Calculations on orthorhombic CCl2Se4 in Pna21, orthorhombic with vdW-DF3-opt2 (remark: doubtful: it relaxed to a cell whose proportions differ from the given one's by over 8%) yield a theoretical bandgap energy of 1.21 eV. With r2SCAN meta-GGA, we obtain for orthorhombic indium orthoniobate in P21212, orthorhombic a theoretical bandgap energy of 2.70 eV. Calculations on orthorhombic aluminum orthoniobate in P21212, orthorhombic with GW (G₀W₀@r2SCAN) yield a theoretical bandgap energy of 3.87 eV. With optPBE-vdW, we obtain for tetragonal tantalum monoarsenide in I41md, tetragonal (+1% uniaxial strain along [100]) a theoretical bandgap energy of 0.00 eV. When unstrained HfS2 (P-3m1) is measured, the band gap is 1.9 eV. With rev-vdW-DF2, we obtain for 1T-hafnium(IV) sulfide (+2% uniaxial strain along [0001]) a theoretical bandgap energy of 0.99 eV. Calculations on monoclinic Pd-Au-In compound Pd6Au5In in P2/m, monoclinic (on the lattice of Pd6Au5Ag) with rev-vdW-DF2 yield a theoretical bandgap energy of 0.00 eV. With B1WC, we obtain for orthorhombic ZnHgMg2SeTe3 in Pmm2, orthorhombic a theoretical bandgap energy of 1.80 eV. With DFT (PBEsol), we obtain for orthorhombic ordered LaGe0.25Si0.75 in Pmm2, orthorhombic (+0.75% biaxial strain in the (001) plane) a theoretical bandgap energy of 0.00 eV. As measured, Mn3B4 (Immm) at ambient pressure has a band gap of 0 eV (metallic, no gap). Calculations on orthorhombic Mn3B4 (manganese boride) in Immm, orthorhombic (at 16 GPa) with DFT (PBEsol) yield a theoretical bandgap energy of 0.00 eV. Calculations on tetragonal La-Ag-In compound LaAgIn5 in P4/mmm, tetragonal (-2.25% biaxial strain in the (001) plane) with HSE06 hybrid DFT yield a theoretical bandgap energy of 0.00 eV. Calculations on CsNaMnCl4Br2 in I-4m2 with HSE06 hybrid DFT yield a theoretical bandgap energy of 1.41 eV. Calculations on Ag3Cd2AsO6 in C2/m (+3.6% shear strain between [010] and [100]) with HSE06 hybrid DFT yield a theoretical bandgap energy of 1.36 eV. Calculations on trigonal Ta-W compound Ta2W7 in P-3m1, trigonal with MS2 yield a theoretical bandgap energy of 0.00 eV. With HSE06 hybrid DFT, we obtain for Bi2GaSbTe6 in Pm (Pm order with 30% unlike pairs) (remark: doubtful: the cells may differ in a second way, such as a distortion that only some of them made, so their differences needn't come from the stated change) a theoretical bandgap energy of 0.23 eV. With HSE06+D3(BJ), we obtain for InGa2Se3 in C2/m (on the lattice of InGa2Te3) a theoretical bandgap energy of 1.34 eV. Calculations on monoclinic Hf-Zn-Al-Ga compound HfZn3AlGa2 in C2/m, monoclinic (C2/m order with 67% unlike pairs) with vdW-DF yield a theoretical bandgap energy of 0.00 eV. With DFT (PBEsol), we obtain for monoclinic Cr2Sc2CSi2 in C2/m, monoclinic (at 4 GPa) a theoretical bandgap energy of 0.00 eV. Calculations on tetragonal V5RuGe2 (vanadium ruthenium germanide) in P-4m2, tetragonal with r2SCAN meta-GGA yield a theoretical bandgap energy of 0.00 eV. In experiments on HgO (Pnma), the band gap is 2.19 eV (powder, photoconductivity). With HSE06 hybrid DFT, we obtain for hexagonal mercury monoxide in P63mc, hexagonal a theoretical bandgap energy of 0.00 eV. Calculations on trigonal Pt2ZnGe2 (platinum zinc germanide) in P-3m1, trigonal with HSE06 hybrid DFT yield a theoretical bandgap energy of 0.00 eV. Calculations on monoclinic La6As2SbBi3 in C2/m, monoclinic (+2% biaxial strain in the (010) plane, other dimensions held) with r2SCAN meta-GGA yield a theoretical bandgap energy of 0.00 eV. Calculations on orthorhombic HMgOF in Pmn21, orthorhombic with SCAN0 yield a theoretical bandgap energy of 8.12 eV. Calculations on tetragonal CdRb2GeSe4 in I-4, tetragonal (+1.5% shear strain between [100] and [001]) with GW (G₀W₀@r2SCAN) yield a theoretical bandgap energy of 3.01 eV. With PBEsol+DMFT, we obtain for monoclinic Fe-Co-Ni compound Fe6CoNi5 in P2/m, monoclinic a theoretical bandgap energy of 0.00 eV.